Calculated properties

TaNbP2 in R-3m was studied in optB86b-vdW (remark: doubtful: it includes the strain energy of another functional's geometry), where its formation energy equals -0.53 eV/atom.

Within PBE+D3(BJ), VSnS4 in C2/m is found to have a density of states within about 0.2 eV of the Fermi level of 0.436 states/eV per atom, a spin polarisation near the Fermi level of 57.83 % and a largest spin moment on one atom of 0.774 μB.

Within GGA-PBEsol, trigonal Co$_{2}$NiSi$_{6}$ in #164 ((11$\bar{2}$0) biaxial strain, ε = +2.4%) is found to have a density of states within about 0.2 eV of the Fermi level of 0.253 states/eV per atom.

KNbO3 in Pm-3m was studied in GGA-PBE (remark: doubtful), where its electron effective mass equals 0.39 m_e.

Within GGA-PBEsol, HfZrGe2O8 in Amm2 is found to have a density of 7.157 g/cm³, a mean distance to the nearest neighbour of 1.945 Å, a lattice constant a of 3.442 Å, a lattice constant b of 6.829 Å, a lattice constant c of 10.72 Å and a mean distance from the Ge site to its 4 nearest neighbours of 1.917 Å.

NiCu7 in Cmmm was studied in LAK, where its density of states within about 0.2 eV of the Fermi level equals 0.350 states/eV per atom.

Within GGA-PBE, a 2D form of W$_{2}$MoS$_{6}$ is found to have an electron effective mass of 0.37 m_e.

Mn2FeMoO6 in No. 1 was studied in PBE+U, where its volume equals 11.4 Å³/atom.

Within LDA, monoclinic manganese(II) chloride (MnCl$_{2}$) in #12 ([100], [010] shear strain component = +1.5%) is found to have a magnetic moment of 0.00 μB/atom.

Experimentally, MgTiO3 (R-3) has a volume of 10.25 Å³/atom (diffraction). Within r²SCAN, tetragonal magnesium titanate (MgTiO$_{3}$) in #99 is found to have a volume of 12.4 Å³/atom.

trigonal Ti$_{2}$YScO$_{6}$ in #156 (at a pressure of 6 GPa) was studied in SCAN, where its magnetic moment equals 0.20 μB/atom.

trigonal VWN$_{2}$ in #156 was studied in rSCAN, where its magnetic moment equals 0.20 μB/atom.